Calculated properties

At the PET-OMAD-S (machine-learned potential) level, the W-Nb-Al compound W2NbAl5 [I4/mmm] (constrained to the Ti2NbAl5 lattice) shows an elastic constant C44 of 82.65 GPa and a Poisson's ratio (Hill average) of 0.322. At the PET-OMat-S+D3(BJ) (machine-learned potential) level, LuF3 (lutetium fluoride) [P6_3/m] shows an elastic constant C44 of 59.44 GPa, a Poisson's ratio (Hill average) of 0.279, a longitudinal speed of sound in a polycrystal of 4.290 km/s, a transverse speed of sound in a polycrystal of 2.374 km/s and an elastic Debye temperature of 340.8 K. At the PET-OMat-S (machine-learned potential) level, Pt4AuCu5 [P4/mmm] shows an elastic constant C44 of 77.54 GPa, a Poisson's ratio (Hill average) of 0.365, a longitudinal speed of sound in a polycrystal of 3.999 km/s, a transverse speed of sound in a polycrystal of 1.843 km/s and an elastic Debye temperature of 256.5 K. According to r²SCAN, HgAlSbSe [R3m] has an elastic constant C44 of 21.30 GPa, a Poisson's ratio (Hill average) of 0.300, a longitudinal speed of sound in a polycrystal of 3.675 km/s, a transverse speed of sound in a polycrystal of 1.966 km/s and an elastic Debye temperature of 211.7 K. At the SevenNet-0 (machine-learned potential) level, hcp nickel shows an elastic constant C44 of 70.11 GPa, a Poisson's ratio (Hill average) of 0.325, a longitudinal speed of sound in a polycrystal of 6.044 km/s, a transverse speed of sound in a polycrystal of 3.078 km/s and an elastic Debye temperature of 464.6 K. As measured, Ni (Fm-3m) has a longitudinal speed of sound of 5.83 km/s (298 K, isotropic average from elastic moduli). As measured, Ni (face-centered cubic, Fm-3m) has a Debye temperature of 450 K (calorimetric, low-temperature specific heat). As measured, Ni (fcc, Fm-3m) has a Poisson's ratio of 0.31 (298 K) and a transverse speed of sound of 3105 m/s (polycrystal). According to PET-OMat-S (machine-learned potential), ZnMg5Se4Te2 [P3m1] has an elastic constant C44 of 12.42 GPa, a Poisson's ratio (Hill average) of 0.341, a longitudinal speed of sound in a polycrystal of 4.059 km/s, a transverse speed of sound in a polycrystal of 1.992 km/s and an elastic Debye temperature of 217.4 K. At the SevenNet-0 (machine-learned potential) level, the Fe-Al-Sn compound FeAlSn [I4mm] (constrained to the FeAlGe lattice) shows an elastic constant C44 of 58.21 GPa, a Poisson's ratio (Hill average) of 0.418, a longitudinal speed of sound in a polycrystal of 6.748 km/s, a transverse speed of sound in a polycrystal of 2.528 km/s and an elastic Debye temperature of 363.0 K. At the MACE-MPA-0 (machine-learned potential) level, YInOTe2 [P4/nmm] shows an elastic constant C44 of 9.31 GPa, a Poisson's ratio (Hill average) of 0.262, a longitudinal speed of sound in a polycrystal of 3.116 km/s, a transverse speed of sound in a polycrystal of 1.770 km/s and an elastic Debye temperature of 195.1 K. According to SevenNet-l3i5 (machine-learned potential), sodium ruthenium bismuth oxide (NaRuBi2O6) [R3] has an elastic constant C44 of 28.87 GPa, a Poisson's ratio (Hill average) of 0.308, a longitudinal speed of sound in a polycrystal of 3.654 km/s, a transverse speed of sound in a polycrystal of 1.926 km/s and an elastic Debye temperature of 263.9 K. According to PET-OMat-S (machine-learned potential), ZrSiC2 [P63mc] has an elastic constant C44 of 25.79 GPa, a Poisson's ratio (Hill average) of 0.344, a longitudinal speed of sound in a polycrystal of 7.134 km/s, a transverse speed of sound in a polycrystal of 3.474 km/s and an elastic Debye temperature of 487.3 K. At the MACE-MPA-0 (machine-learned potential) level, the Ag-In-Sn compound Ag3InSn2 [P6/mmm] shows an elastic constant C44 of 5.24 GPa, a Poisson's ratio (Hill average) of 0.401, a longitudinal speed of sound in a polycrystal of 2.811 km/s, a transverse speed of sound in a polycrystal of 1.141 km/s and an elastic Debye temperature of 132.0 K. At the SevenNet-l3i5 (machine-learned potential) level, Cd4GeTe5 [R-3m] shows an elastic constant C44 of 20.15 GPa, a Poisson's ratio (Hill average) of 0.322, a longitudinal speed of sound in a polycrystal of 3.305 km/s, a transverse speed of sound in a polycrystal of 1.694 km/s and an elastic Debye temperature of 184.9 K. According to EAM (force field), the Pd-Co-Pt-Ni compound Pd3Co3Pt2Ni2 [P4mm] has an elastic constant C44 of 91.91 GPa, a Poisson's ratio (Hill average) of 0.359, a longitudinal speed of sound in a polycrystal of 4.634 km/s, a transverse speed of sound in a polycrystal of 2.174 km/s and an elastic Debye temperature of 310.3 K. At the MACE-MPA-0 (machine-learned potential) level, Hf5Mn4Cu [P4/mmm] shows an elastic constant C44 of 68.29 GPa, a Poisson's ratio (Hill average) of 0.260, a longitudinal speed of sound in a polycrystal of 4.229 km/s, a transverse speed of sound in a polycrystal of 2.407 km/s and an elastic Debye temperature of 315.1 K. According to MACE-MPA-0 (machine-learned potential), cadmium aluminum carbide (CdAl2C) [P6_3/mmc] (constrained to the GaAl2C lattice) has an elastic constant C44 of 26.43 GPa, a Poisson's ratio (Hill average) of 0.353, a longitudinal speed of sound in a polycrystal of 5.954 km/s, a transverse speed of sound in a polycrystal of 2.841 km/s and an elastic Debye temperature of 397.8 K. At the PET-OMat-S (machine-learned potential) level, MgLi2SiTe4 [I-42m] shows an elastic constant C44 of 14.96 GPa, a Poisson's ratio (Hill average) of 0.294, a longitudinal speed of sound in a polycrystal of 3.402 km/s, a transverse speed of sound in a polycrystal of 1.838 km/s and an elastic Debye temperature of 194.8 K. According to MACE-MPA-0 (machine-learned potential), SrPbSSe [R3m] (constrained to the SrCaSSe lattice) has an elastic constant C44 of 46.90 GPa, a Poisson's ratio (Hill average) of 0.299, a longitudinal speed of sound in a polycrystal of 4.086 km/s, a transverse speed of sound in a polycrystal of 2.188 km/s and an elastic Debye temperature of 241.9 K. According to MACE-MPA-0 (machine-learned potential), the Fe-Co-Mn compound Fe4Co3Mn [I4/mmm] has an elastic constant C44 of 142.5 GPa, a Poisson's ratio (Hill average) of 0.283, a longitudinal speed of sound in a polycrystal of 6.075 km/s, a transverse speed of sound in a polycrystal of 3.344 km/s and an elastic Debye temperature of 490.6 K. At the MACE-MPA-0 (machine-learned potential) level, the Fe-Co-Al compound FeCo2Al [P4/mmm] shows an elastic constant C44 of 140.7 GPa, a Poisson's ratio (Hill average) of 0.281, a longitudinal speed of sound in a polycrystal of 6.682 km/s, a transverse speed of sound in a polycrystal of 3.686 km/s and an elastic Debye temperature of 539.5 K. According to MACE-MPA-0 (machine-learned potential), TiVCrN3 [P3m1] has an elastic constant C44 of 141.7 GPa, a Poisson's ratio (Hill average) of 0.306, a longitudinal speed of sound in a polycrystal of 8.019 km/s, a transverse speed of sound in a polycrystal of 4.236 km/s and an elastic Debye temperature of 682.2 K. At the MACE-MPA-0+D3(BJ) (machine-learned potential) level, Na2H4InO4Cl [P4/nmm] shows an elastic constant C44 of 17.47 GPa, a Poisson's ratio (Hill average) of 0.336, a longitudinal speed of sound in a polycrystal of 3.997 km/s, a transverse speed of sound in a polycrystal of 1.987 km/s and an elastic Debye temperature of 279.0 K. At the MACE-MPA-0 (machine-learned potential) level, Ca7As3O2 [I4/mmm] shows an elastic constant C44 of 32.10 GPa, a Poisson's ratio (Hill average) of 0.205, a longitudinal speed of sound in a polycrystal of 5.304 km/s, a transverse speed of sound in a polycrystal of 3.232 km/s and an elastic Debye temperature of 377.4 K. According to MACE-MPA-0+D3(BJ) (machine-learned potential), barium bismuth zirconium oxide (BaBi2ZrO6) [R3] has an elastic constant C44 of 27.93 GPa, a Poisson's ratio (Hill average) of 0.418, a longitudinal speed of sound in a polycrystal of 4.024 km/s, a transverse speed of sound in a polycrystal of 1.513 km/s and an elastic Debye temperature of 200.0 K. At the PET-OMat-S (machine-learned potential) level, the Au-Sn compound Au2Sn3 [P6_3/mmc] shows an elastic constant C44 of 9.83 GPa, a Poisson's ratio (Hill average) of 0.434, a longitudinal speed of sound in a polycrystal of 2.761 km/s, a transverse speed of sound in a polycrystal of 0.941 km/s and an elastic Debye temperature of 108.8 K. At the EAM (force field) level, Pd5Au [P4/mmm] shows an elastic constant C44 of 64.37 GPa, a Poisson's ratio (Hill average) of 0.391, a longitudinal speed of sound in a polycrystal of 4.287 km/s, a transverse speed of sound in a polycrystal of 1.813 km/s and an elastic Debye temperature of 246.9 K. At the PET-OMAD-S (machine-learned potential) level, MgZn2SeTe2 [P3m1] shows an elastic constant C44 of 15.88 GPa, a Poisson's ratio (Hill average) of 0.321, a longitudinal speed of sound in a polycrystal of 3.811 km/s, a transverse speed of sound in a polycrystal of 1.956 km/s and an elastic Debye temperature of 215.8 K. At the PET-MAD-S 1.6 (machine-learned potential) level, Rb2MgBr2Cl2 [I4/mmm] shows an elastic constant C44 of 6.89 GPa, a Poisson's ratio (Hill average) of 0.274, a longitudinal speed of sound in a polycrystal of 3.336 km/s, a transverse speed of sound in a polycrystal of 1.861 km/s and an elastic Debye temperature of 196.8 K. At the PET-OMat-S (machine-learned potential) level, sodium lithium calcium bromide (NaLiCa2Br6) [R3] shows an elastic constant C44 of 10.93 GPa, a Poisson's ratio (Hill average) of 0.306, a longitudinal speed of sound in a polycrystal of 3.210 km/s, a transverse speed of sound in a polycrystal of 1.697 km/s and an elastic Debye temperature of 180.9 K. At the PET-OMat-S (machine-learned potential) level, Co4Cu3 [I4/mmm] shows an elastic constant C44 of 109.5 GPa, a Poisson's ratio (Hill average) of 0.313, a longitudinal speed of sound in a polycrystal of 5.392 km/s, a transverse speed of sound in a polycrystal of 2.812 km/s and an elastic Debye temperature of 417.8 K. According to MACE-MPA-0 (machine-learned potential), zinc indium antimonide (Zn2InSb2) [P-3m1] has an elastic constant C44 of 3.52 GPa, a Poisson's ratio (Hill average) of 0.400, a longitudinal speed of sound in a polycrystal of 2.884 km/s, a transverse speed of sound in a polycrystal of 1.176 km/s and an elastic Debye temperature of 133.6 K. At the PET-OMAD-S (machine-learned potential) level, Zr2WNb2C5 [R-3m] shows an elastic constant C44 of 193.2 GPa, a Poisson's ratio (Hill average) of 0.254, a longitudinal speed of sound in a polycrystal of 7.317 km/s, a transverse speed of sound in a polycrystal of 4.204 km/s and an elastic Debye temperature of 617.0 K. According to PET-OMAD-S (machine-learned potential), HfNbCSi [P-3m1] has an elastic constant C44 of 150.4 GPa, a Poisson's ratio (Hill average) of 0.262, a longitudinal speed of sound in a polycrystal of 5.890 km/s, a transverse speed of sound in a polycrystal of 3.347 km/s and an elastic Debye temperature of 454.9 K.